compound, space group, system, theory, remark, result, lab value
tetragonal ZrCdMg2, "P4/mmm, No. 123", -, DFT (PBEsol), -, formation energy from the elements -0.07 eV atom⁻¹, -
monoclinic C4O2S4, "P2_1/c, No. 14", at 1 GPa, HSE06+D3, -, volume 16.3 A^3/atom, "C4O2S4 (P21/c) at ambient pressure: volume 17.27 Å³/atom (293 K, diffraction)"
tetragonal K3In2Br5, "I4/mmm, No. 139", -, r2SCAN meta-GGA, -, unit cell dimension a 4.677 Å; unit-cell edge length c 33.08 Å; calculated density 3.426 g/cc; ⟨d_NN⟩ 3.300 Å, -
orthorhombic ZnIn2SnP4, "Amm2, No. 38", -, r2SCAN meta-GGA, -, total energy with respect to the I-42m-ordered phase 28.18 meV per atom, -
rhombohedral MgCd2Zn4Te7, "R3m, No. 160", -, PET-OMat-S+D3(BJ) (machine-learned potential), without LO-TO splitting, highest phonon wavenumber at q = 0 (without LO–TO splitting) 284 cm^-1, -
trigonal LaAuCdAs2, "P3m1, No. 156", -, vdW-DF2, -, stiffness matrix element C33 54.81 GPa; stiffness matrix element C44 11.61 GPa; ν_VRH 0.311, -
monoclinic VSCl, "C2/m, No. 12", -0.8% uniaxial strain along [010], r²SCAN+D3(BJ), "doubtful: the average over energy may be far from the value at the Fermi level itself, and can even change the other way", density of states N(E) averaged over approximately E_F ± 0.2 eV 0.574 states/eV per atom, -
monoclinic Ru4Fe2NiAl7, "C2/m, No. 12", -, DFT (PBEsol), -, formation energy from the elements -0.58 eV atom⁻¹, -
trigonal RbMgCrCl6, "P312, No. 149", spins alternating (10-11) planes, DFT (PBEsol), -, maximum spin magnetic moment on a single atom 2.822 μ_B; ΔE vs. ferromagnetic start -0.17 meV per Cr atom, -
orthorhombic BaLa3Te4, "Cmmm, No. 65", -, r2SCAN meta-GGA, -, density of states N(E) averaged over approximately E_F ± 0.2 eV 0.601 states/eV per atom, -
Nb2PtCo3, R-3m, +1% uniaxial strain along [1-100], DFT (PBEsol), -, volume 13.3 A^3/atom, -
GaAlNBi, Pmn21, -, optB88-vdW, -, calculated band gap 0.00 eV, -